{"formula": "trigonal CdZnSSe", "sg": "P3m1, no. 156", "case": "at the lattice parameters of HgZnSSe", "xc": "HSE06+D3(BJ)", "computed minimum direct band gap [eV]": 1.844, "lab value": "Cd0.5Zn0.5S0.5Se0.5 (wurtzite, P63mc): band gap = 2.43 eV (film, 300 K, optical transmission)"}
{"formula": "rhombohedral KLiNb2O6", "sg": "R3, no. 146", "case": "(0001) in-plane biaxial strain of -3%, no out-of-plane cell relaxation", "xc": "HSE06@PBE", "computed minimum direct band gap [eV]": 6.046}
{"formula": "monoclinic LiCa4GaAs4", "sg": "Cm, no. 8", "case": "uniaxial strain ∥ [001]: +0.8%", "xc": "HSE06@PBE", "computed minimum direct band gap [eV]": 0.807}
{"formula": "wurtzite zinc(II) selenide", "xc": "GW (G₀W₀@PBE)", "computed minimum direct band gap [eV]": 2.414, "lab value": "band gap = 2.8 eV (wurtzite, 300 K, direct)"}
{"formula": "orthorhombic GeTiO4", "sg": "Cmmm, no. 65", "case": "at the lattice parameters of GeSiO4", "xc": "HSE06", "computed minimum direct band gap [eV]": 3.259}
{"formula": "PbSnTe2", "sg": "R-3m", "xc": "PBEsol0", "computed minimum direct band gap [eV]": 1.218}
{"formula": "cubic CsPbF3", "sg": "Pm-3m", "xc": "PBE+D3(BJ)", "computed minimum direct band gap [eV]": 2.822}
{"formula": "orthorhombic PHF2", "sg": "P2_12_12_1, no. 19", "case": "at 6 GPa", "xc": "HSE06@PBE", "computed minimum direct band gap [eV]": 3.245}